{"formula": "orthorhombic palladium disulfide", "xc": "PBE0", "a-axis lattice constant [angstrom]": 5.435, "b [angstrom]": 5.527, "length of lattice vector c [angstrom]": 8.741, "measured": "a = 5.46, b = 5.541, c = 7.531 Å (powder, on the paper's own axes)"}
{"formula": "GdFeO3", "sg": "Pnma", "xc": "r2SCANh", "a-axis lattice constant [angstrom]": 5.601, "b [angstrom]": 7.652, "length of lattice vector c [angstrom]": 5.333, "measured": "a = 5.596, b = 7.656, c = 5.335 Å (powder XRD, on the paper's own axes)"}
{"formula": "rock-salt caesium fluoride", "xc": "LAK", "a-axis lattice constant [angstrom]": 6.005, "measured": "a = 6.01 Å (rock-salt, 298 K)"}
{"formula": "barium chromate(VI)", "sg": "Pnma, no. 62", "xc": "HSEsol", "a-axis lattice constant [angstrom]": 8.985, "b [angstrom]": 5.478, "length of lattice vector c [angstrom]": 7.254, "measured": "a = 9.117, b = 5.526, c = 7.335 Å (powder X-ray diffraction at ambient conditions, on the paper's own axes)"}
{"formula": "SrSn2Se4", "sg": "Fdd2, no. 43", "xc": "AM05", "remark": "it relaxed far from the starting structure", "a-axis lattice constant [angstrom]": 21.126, "b [angstrom]": 21.315, "length of lattice vector c [angstrom]": 14.970, "measured": "a = 21.892, b = 21.893, c = 13.547 Å (293 K, diffraction, on the paper's own axes)"}
{"formula": "Gd(NO3)(OH)2", "sg": "P21", "xc": "BLYP", "a-axis lattice constant [angstrom]": 6.581, "b [angstrom]": 3.804, "length of lattice vector c [angstrom]": 8.043, "unit cell parameter beta [degrees]": 95.47}
{"formula": "ilmenite NiTiO3", "sg": "R-3", "xc": "DFT-PBE", "a-axis lattice constant [angstrom]": 5.057, "length of lattice vector c [angstrom]": 13.836, "measured": "a = 5.044, c = 13.819 Å (ilmenite)"}
{"formula": "Tl6SeI4", "sg": "P4/mnc", "xc": "DFT (LDA)", "a-axis lattice constant [angstrom]": 8.825, "length of lattice vector c [angstrom]": 9.432, "measured": "a = 9.18, c = 9.68 Å"}
{"formula": "Mn3Sn", "sg": "P6_3/mmc, no. 194", "xc": "PBE0", "a-axis lattice constant [angstrom]": 5.971, "length of lattice vector c [angstrom]": 4.773, "measured": "a = 5.676, c = 4.531 Å (Powder XRD of crushed crystals)"}
{"formula": "magnesium monosulfide", "sg": "F-43m, no. 216", "xc": "HSEsol", "a-axis lattice constant [angstrom]": 5.634, "measured": "a = 5.62 Å (zincblende)"}
{"formula": "orpiment (arsenious sulfide)", "sg": "P2_1/c, no. 14", "xc": "DFT (LDA)", "a-axis lattice constant [angstrom]": 3.924, "b [angstrom]": 9.186, "length of lattice vector c [angstrom]": 12.087, "unit cell parameter beta [degrees]": 108.46, "measured": "a = 4.263, b = 9.606, c = 12.184 Å (monoclinic alpha (orpiment), 300 K, P21/c setting, synchrotron powder XRD, on the paper's own axes)"}
{"formula": "Pb3BiV3O12", "sg": "Cc, no. 9", "xc": "vdW-DF3-opt2", "a-axis lattice constant [angstrom]": 10.780, "b [angstrom]": 15.239, "length of lattice vector c [angstrom]": 9.332, "unit cell parameter beta [degrees]": 125.29}